lanthanum rubidium oxide (LaRbO₂) (space group No. 166) (at p = 10 GPa) was studied in PBEsol, where its unit-cell edge length a equals 3.592 Å, its cell length c equals 21.51 Å, its crystal density equals 5.312 g/cm3, its average nearest-neighbour interatomic distance equals 2.387 Å and its average Rb-site bond length (2 nearest neighbors) equals 2.441 Å. In the lab, LaRbO2 (R-3m) at ambient pressure shows a = 3.739, c = 19.64 Å (diffraction).
DyTaO4 (space group P2/c) (-3% uniaxial strain along [010]) was studied in PBEsol (remark: not the ground state), where its unit-cell edge length a equals 5.163 Å, its b-axis lattice constant equals 5.272 Å, its cell length c equals 5.341 Å, its crystal density equals 9.385 g/cm3, its average nearest-neighbour interatomic distance equals 1.980 Å and its minimum first-shell coordination distance d_min of Ta equals 1.876 Å. As measured, DyTaO4 (P2/c) has a = 5.129 Å (300 K, synchrotron powder XRD, on the paper's own axes).